orthorhombic RbBeCl3 (010) (Cmc2_1, orthorhombic) (20.6 Å film) was studied in HSE12s, where its theoretical minimum direct energy gap equals 6.484 eV. The (100) surface of LaCoN3 (P-1) (4.0 Å film) was studied in HISS+SOC, where its theoretical minimum direct energy gap equals 2.245 eV. monoclinic SrCuInSe3 (010) (P2_1/m, monoclinic) (4.0 Å film) was studied in HSE06, where its theoretical minimum direct energy gap equals 2.566 eV. The (100) surface of KLiS (P4/nmm) (17.1 Å film) was studied in BLYP, where its theoretical minimum direct energy gap equals 2.557 eV. The (010) surface of MgHgS2 (Cm) (3.8 Å film) was studied in HISS, where its theoretical minimum direct energy gap equals 3.498 eV. Within LDA, a 2D sheet of gamma-H4NI (1 layer) is found to have a theoretical minimum direct energy gap of 4.641 eV. The (010) surface of ScWN3 (P21/m) (3.5 Å film) was studied in HSE06, where its theoretical minimum direct energy gap equals 2.420 eV. Within HSE06, rhombohedral Ga2AlB2As5 (11-20) (R3m, rhombohedral) (7.5 Å film) is found to have a theoretical minimum direct energy gap of 1.756 eV. monoclinic Sr2TaN3 (001) (C2/c, monoclinic) (6.2 Å film) was studied in r²SCAN, where its theoretical minimum direct energy gap equals 1.844 eV. Within HISS, rhombohedral PbSnPo2 (11-20) (R-3m, rhombohedral) (9.2 Å film) is found to have a theoretical minimum direct energy gap of 0.912 eV. Within r²SCAN, orthorhombic AlAsO4 (100) (Cmmm, orthorhombic) (6.0 Å film) is found to have a theoretical minimum direct energy gap of 0.402 eV. A 2D sheet of trigonal Pt2PdSe6 (P-31m, trigonal) (1 layer) was studied in rev-vdW-DF2, where its theoretical minimum direct energy gap equals 1.178 eV. Within HSE06, monoclinic Li2TeS3 (001) (P2_1/c, monoclinic) (11.5 Å film) is found to have a theoretical minimum direct energy gap of 1.803 eV. In experiments on bulk Li2TeS3 (P21/c), the optical gap is 1.95 eV (at an unstated temperature, from the optical absorption spectrum). Within HSE06@PBE, rock salt NaH (001) (14.3 Å film) is found to have a theoretical minimum direct energy gap of 4.762 eV. Within HSE06+D3, a 2D sheet of monoclinic ScTaS4 (P2/m, monoclinic) (1 layer) is found to have a theoretical minimum direct energy gap of 0.815 eV. orthorhombic KCO2H (100) (Cmcm, orthorhombic) (5.8 Å film) was studied in PBEsol, where its theoretical minimum direct energy gap equals 4.846 eV. A (001) film of BaMgS2 (about 9 Å thick (on the ordered crystal's own axes), with Pb for the outermost Ba) was studied in HSE06, where its theoretical minimum direct energy gap equals 2.519 eV. monoclinic Ba6PtS5 (010) (C2/m, monoclinic) (6.7 Å film) was studied in r2SCAN+rVV10, where its theoretical minimum direct energy gap equals 1.177 eV. Within HSE06, TiMnIrSn (F-43m) is found to have a theoretical minimum direct energy gap of 1.825 eV. Within MS-PBEl, trigonal CaPdSeO6 (P312, trigonal) is found to have a theoretical minimum direct energy gap of 2.404 eV. Within HSE06, hexagonal Y2AsSb (11-20) (P6_3/mmc, hexagonal) (8.3 Å film) is found to have a theoretical minimum direct energy gap of 0.808 eV. The (010) surface of Sc2S3 (C2/c) (16.3 Å film) was studied in HSE06, where its theoretical minimum direct energy gap equals 2.225 eV. When bulk Sc2S3 (Fddd) is measured, the band gap is 2.8 eV. Within HSE06, rhombohedral CdInPSe (R3m, rhombohedral) is found to have a theoretical minimum direct energy gap of 1.297 eV and a hole effective mass (harmonic mean over directions) of 0.209 mₑ. A 2D sheet of CdI2-type SiS2 (2 layers) was studied in HISS, where its theoretical minimum direct energy gap equals 3.378 eV and its hole effective mass (harmonic mean over directions) equals 0.311 mₑ. Within HSE06, tetragonal In2Ga3P5 (100) (I-4m2, tetragonal) (7.9 Å film) is found to have a theoretical minimum direct energy gap of 2.120 eV. As measured, Ga0.6In0.4P (alloy, F-43m) has a band gap of 1.85 eV (approximate; 30-35 nm film made by In ion implantation of GaP(111) and annealing). Within N12-SX, monoclinic MgSb2F8 (C2/m, monoclinic) is found to have a theoretical minimum direct energy gap of 6.363 eV. trigonal MgTlO6I (11-20) (P312, trigonal) (10.4 Å film) was studied in HSE06, where its theoretical minimum direct energy gap equals 2.052 eV. A 2D sheet of monoclinic Bi2SbGaTe6 (Pm, monoclinic) (2 layers) was studied in HSEsol, where its theoretical minimum direct energy gap equals 0.608 eV. The (10-10) surface of Na2ThF6 (P321) (5.2 Å film) was studied in r2SCAN+SOC, where its theoretical minimum direct energy gap equals 7.127 eV. α-CaF2 (311) (4.9 Å film) was studied in r2SCAN+D4, where its theoretical minimum direct energy gap equals 6.031 eV. Experimentally, bulk CaF2 (Fm-3m) has a smallest direct gap of 12.1 eV (far-UV reflectance). A 2D sheet of orthorhombic AuInTe2 (Pccm, orthorhombic) (1 layer) was studied in GW (G₀W₀@r2SCAN), where its theoretical minimum direct energy gap equals 3.808 eV. Within r²SCAN, monoclinic Sn2S3Se (Cm, monoclinic) is found to have a theoretical minimum direct energy gap of 1.575 eV.